First-principles data

At the GGA-PBEsol level, orthorhombic MnFePd₃Ni₃ in Amm2, No. 38 shows a formation energy of -0.1 eV per atom. According to GGA-PBE, trigonal InGaAlP₃ in P3m1, No. 156 has a formation energy of -0.4 eV per atom. At the MACE-MPA-0 (machine-learned potential) level, ZrReSi in P-62m shows a formation energy of -0.8 eV per atom. At the r2SCAN+D4 level, tetragonal GaBSb₂ in P-4m2, No. 115 shows a formation energy of 0.2 eV per atom. According to GGA-PBE, Nb3Hf2C2N3 in Imm2 has a formation energy of -1.1 eV per atom. According to GGA-PBEsol, cubic barium aluminum tantalate in Fm-3m, No. 225 (started as Fm-3m) has a formation energy of -3.1 eV per atom. According to r²SCAN, tetragonal CoNi₃Sn₈ in P4/mmm, No. 123 (remark: doubtful: it includes the strain energy of another functional's geometry) has a formation energy of -0.1 eV per atom. According to SevenNet-l3i5 (machine-learned potential), gamma-trisilicon tetranitride in Fd-3m, No. 227 has a formation energy of -1.0 eV per atom. When Si3N4 (Fd-3m) is measured, the formation enthalpy is -776 kJ/mol (powder, oxide melt drop solution calorimetry). According to PET-OMat-S (machine-learned potential), orthorhombic In₂AlN₃ in Imm2, No. 44 has a formation energy of -0.4 eV per atom. At the GGA-PBEsol level, monoclinic VSeO₄ in P2₁/c, No. 14 (spins ferromagnetic) shows a formation energy of -1.6 eV per atom. At the r2SCAN+D3(BJ) level, tetragonal SrPbF₄ in P4/nmm, No. 129 shows a formation energy of -3.3 eV per atom. At the GGA-PBE level, In4B2P3Sb3 in P3m1 shows a formation energy of 0.1 eV per atom.